First-principles data

Q: What does GFN1-xTB (tight binding) give for rock-salt titanium nitride?
A: The longitudinal speed of sound in a polycrystal is 8.157 km/s, the transverse speed of sound in a polycrystal is 4.282 km/s and the elastic Debye temperature is 681.1 K.
As measured, it has a longitudinal speed of sound of 9.4 km/s (Brillouin scattering), a transverse speed of sound of 5.72 km/s (Brillouin scattering) and a Debye temperature of 636 K (rock-salt (B1)).

Task: estimate the DFT-PBEsol result for Pt₅PdGe₂Si (Amm2, no. 38) ((001)-plane biaxial strain: +0.8%).
Answer: density of states within about 0.2 eV of the Fermi level 0.213 states/eV per atom, energy relative to the unstrained cell 1.054 meV/atom and mean in-plane stress, positive in tension 1.371 GPa

Q: What does DFT-r2SCAN give for rhombohedral bismuth ferrite ((0001)-plane biaxial strain: +0.75%)?
A: The strain normal to the (0001) plane is -0.519 %.

Q: What does DFT-r2SCAN give for CdHg4S5 (Imm2)?
A: The formation energy is -0.3 eV/atom.

Q: What does DFT (LDA) give for LiLaP2O7 (I-4m2) (on the lattice of LiLaSb2O7) (remark: doubtful)?
A: The density of states within about 0.4 eV of the Fermi level is 0.146 states/eV per atom.

Task: estimate the SCAN result for ScPt₃B (Pm3̄m, no. 221).
Answer: volume 15 Å³/atom

Task: estimate the GFN1-xTB (tight binding) result for Ag₅FCl₄ (I4/mmm, no. 139).
Answer: theoretical smallest direct gap 1.912 eV

Task: estimate the rVV10 result for WMoS₂Te₂ (P6̄m2, no. 187) (uniaxial strain ∥ [11̄00]: -3%) (remark: without LO-TO splitting).
Answer: highest zone-center phonon 388 cm-1

Task: estimate the DFT-PBEsol result for BaSr₂Sn₃O₉ (P3̄m1, no. 164).
Answer: electron effective mass 0.17 m_e

Task: estimate the DFT-PBE result for BaZrNi₈Sn₂ (Cmmm, no. 65) (uniaxial strain ∥ [100]: -1.5%).
Answer: density of states within about 0.4 eV of the Fermi level 0.950 states/eV per atom, energy relative to the unstrained cell 1.475 meV/atom and uniaxial stress, positive in tension -1.800 GPa

Q: What does DFT-r2SCAN give for ordered Mo₀.₅W₀.₅ (P3m1, no. 156) (at the lattice parameters of TiW)?
A: The density of states within about 0.2 eV of the Fermi level is 1.009 states/eV per atom.

Q: What does DFT-PBEsol give for ordered CdS₀.₅Se₀.₅ (P3m1, no. 156)?
A: The lattice constant a is 4.216 Å, the lattice constant c is 6.883 Å, the density is 5.265 g/cm³, the mean distance to the nearest neighbour is 2.555 Å, the shortest distance from Se to its first shell of neighbours is 2.613 Å and the longest distance from Se to its first shell of neighbours is 2.642 Å.

Q: What does DFT-PBE give for TiSi₂O₆ (C2, no. 5) ((001)-plane biaxial strain: -0.75%)?
A: The hole mass (harmonic mean over directions) is 2.622 m_e, the energy relative to the unstrained cell is 0.558 meV/atom and the mean in-plane stress, positive in tension is -0.473 GPa.

Q: What does PET-MAD-S 1.6 (machine-learned potential) give for a 2D form of BaBi₂Te₄?
A: The mean in-plane Young's modulus of the sheet is 56.47 N/m.

Q: What does PET-OMat-S (machine-learned potential) give for Mo3Ag (Pm-3n)?
A: The lowest optical phonon at the zone centre (negative if imaginary) is 76.77 cm⁻¹.

Task: estimate the DFT-PBEsol result for HfZrV₂O₈ (C222, no. 21).
Answer: formation energy -2.9 eV/atom

Q: What does LAK give for Ac2ZnHg (Fm-3m) (remark: doubtful)?
A: The mean Fermi velocity is 3.879 10⁵ m/s.

Q: What does DFT-PBEsol give for CoPt₂NiAl₄ (I4mm, no. 107) ((001)-plane biaxial strain: +1%)?
A: The density of states within about 0.2 eV of the Fermi level is 0.429 states/eV per atom, the spin polarisation near the Fermi level is 2.90 %, the largest spin moment on one atom is 0.638 μB, the energy relative to the unstrained cell is 0.957 meV/atom and the mean in-plane stress, positive in tension is 1.109 GPa.

Q: What does PBE+U give for FeAl₃B₆O₁₅ (R3, no. 146)?
A: The magnetic moment is 0.2 μB/atom.

Task: estimate the mBJ result for Mg2TiSiO6 (R3) (+0.8% biaxial strain in the (10-10) plane).
Answer: hole mass (harmonic mean over directions) 1.931 m_e

Task: estimate the DFT-PBE result for CuSc (Cmcm, no. 63) (remark: doubtful).
Answer: mean Fermi velocity 2.595 10⁵ m/s

Task: estimate the DFT-PBEsol result for α-cristobalite silica.
Answer: theoretical smallest direct gap 5.588 eV
In experiments on SiO2 (P42/mnm), the optical gap is 8.75 eV (single crystal, 290 K, optical absorption threshold).

Task: estimate the DFT-PBEsol result for Ba₄P₂FCl (C2/m, no. 12) ((010)-plane biaxial strain: +0.5%).
Answer: energy relative to the unstrained cell 0.201 meV/atom and mean in-plane stress, positive in tension 0.256 GPa

Q: What does DFT-r2SCAN give for Co2Pd3Si10 (I4/mmm)?
A: The volume is 14 Å³/atom.

Q: What does DFT-PBE give for HoNd₄Mn₂Sb (I4/mcm, no. 140)?
A: The formation energy is -0.2 eV/atom.

Task: estimate the optB88-vdW result for YAH (yttrium orthoaluminate).
Answer: theoretical smallest direct gap 4.047 eV

Task: estimate the rVV10 result for MoSeTe (P6̄m2, no. 187) (+4.5% [112̄0]/[0001] shear strain).
Answer: energy relative to the unstrained cell 2.144 meV/atom and shear stress 0.598 GPa

Q: What does PET-OMat-S (machine-learned potential) give for Sc₃CoC₄ (Immm, no. 71) (uniaxial strain ∥ [100]: -2%)?
A: The energy relative to the unstrained cell is 3.155 meV/atom and the uniaxial stress, positive in tension is -4.660 GPa.

Task: estimate the HSE06@PBE result for ordered GeS₀.₅Se₀.₅ (P2₁/m, no. 11) (+3% [100]/[010] shear strain) (remark: doubtful: the step to a band edge, which was taken from another method's bands, may not hold here).
Answer: theoretical band gap 1.4 eV
Experimentally, unstrained GeS0.5Se0.5 (alloy, Pnma) has a band gap of 1.38 eV (polarised absorption and photoreflectance).

Q: What does AM05 give for GeSiO4 (P-421m)?
A: The theoretical smallest direct gap is 2.626 eV.

Task: estimate the PET-OMAD-S (machine-learned potential) result for Ga₄N₃P (P4̄3m, no. 215).
Answer: shear modulus (Hill average) 78.09 GPa, Young's modulus (Hill average) 197.8 GPa, elastic constant C11 211.8 GPa, elastic constant C12 105.9 GPa, elastic constant C44 101.3 GPa and Poisson's ratio (Hill average) 0.267

Task: estimate the DFT-PBEsol result for SnGeSi₄ (Imm2, no. 44) ((001) plane strained biaxially by +1.5%, remaining dimensions unchanged).
Answer: mean distance to the nearest neighbour 2.446 Å, shortest distance from Ge to its first shell of neighbours 2.439 Å and longest distance from Ge to its first shell of neighbours 2.446 Å